DFT results

Calculations on VPtSe3Te [Pm] with HSE03 yield a largest atomic spin magnetic moment of 1.377 μB. With PBEsol+U+SOC, we obtain for UTi2O6 [C2/m] a largest atomic spin magnetic moment of 1.646 μB and a largest orbital moment magnitude on any atom of 2.764 μB. With GGA-PBEsol, we obtain for BaEr2NiO5 (100) [Immm, No. 71] (5.5 Å thick layer) (remark: doubtful) a largest atomic spin magnetic moment of 2.858 μB. With GGA-PBEsol, we obtain for ReSi11N16 [P1, No. 1] a largest atomic spin magnetic moment of 0.441 μB. With PBE0, we obtain for a Se dopant on a Sb site in CsSnSb [P3m1, No. 156] (1/9 substitution) a largest atomic spin magnetic moment of 0.076 μB. Calculations on Ti3CrCuTe8 [R3m] with HSE yield a largest atomic spin magnetic moment of 3.383 μB and a formation energy referenced to the F-43m phases of Ti4CuTe8 and Cr4CuTe8 of -30.78 meV atom⁻¹. Calculations on MnBi2Te4 [P-1, No. 2] with r2SCAN0 (remark: not the ground state) yield a largest atomic spin magnetic moment of 4.720 μB. When MnBi2Te4 (R-3m) is measured, the ordered moment is 4.04 μB (for Mn, 10 K, neutron powder diffraction). Calculations on trirutile-type NiTa2O6 with PBEsol+U yield a largest atomic spin magnetic moment of 1.766 μB. Measurements on it find an ordered moment of 1.93 μB (tri-rutile, for Ni, 2 K, neutron powder diffraction).